{"formula": "monoclinic Sb2TlO4F", "sg": "C2/m", "xc": "DFT (PBEsol)", "hole mass (harmonic mean over directions) [m_e]": 1.201, "shear modulus (Hill average) [GPa]": 22.17, "Young's modulus (Hill average) [GPa]": 59.81, "Poisson's ratio (Hill average)": 0.349, "longitudinal speed of sound in a polycrystal [km/s]": 3.501}
{"formula": "tetragonal YPt6Sb", "sg": "P4/mmm", "xc": "DFT (r2SCAN)", "density of states within about 0.2 eV of the Fermi level [states/eV per atom]": 0.373}
{"formula": "L12 Mn3Ge", "sg": "Pm-3m", "case": "uniaxial strain ε = +2.4% along [001]", "xc": "PBEsol+DMFT", "largest lasting moment of a d shell in the paramagnet [μB]": 2.925, "largest instantaneous moment of a d shell [μB]": 3.258}
{"formula": "Rb2TeO3", "sg": "P321", "case": "+1.5% biaxial strain in the (0001) plane", "measured": "unstrained Rb2TeO3 (C2/m): volume 22.73 Å³/atom (diffraction)", "xc": "r2SCAN-L", "volume [Å³ per atom]": 23.2}
{"formula": "monoclinic AlGa2PO7", "sg": "Cm", "xc": "HSE06+BSE", "refractive index at 589 nm with excitons": 1.790}
{"formula": "tetragonal Cu2IrHg", "sg": "P4/mmm", "xc": "hybrid DFT (HSE06)", "density of states within about 0.2 eV of the Fermi level [states/eV per atom]": 0.420, "mean Fermi velocity [10⁵ m/s]": 5.211}
{"formula": "orthorhombic Zr2Ru3GeSi3", "sg": "Amm2", "xc": "DFT (PBEsol)", "bulk modulus [GPa]": 184}
{"formula": "hexagonal MgZrAg", "sg": "P63/mmc", "xc": "DFT (r2SCAN)", "resistivity times mean free path, ρλ (along c) [10⁻¹⁶ Ω m²]": 8.599}
{"formula": "rhombohedral Na2HgSnCl6", "sg": "R3", "xc": "DFT (PBEsol)", "remark": "without LO-TO splitting", "highest zone-center phonon [cm⁻¹]": 230}
{"formula": "LiIrTe2", "sg": "P63/mmc", "xc": "SCAN", "remark": "doubtful: it includes the strain energy of another functional's geometry", "formation energy [eV per atom]": -0.49}
{"formula": "orthorhombic AgAl", "sg": "Amm2", "xc": "MGGAC", "density of states within about 0.2 eV of the Fermi level [states/eV per atom]": 0.217}
{"formula": "Li2SrI4", "sg": "C2/m", "xc": "hybrid DFT (HSE06)", "calculated smallest direct gap [eV]": 5.064}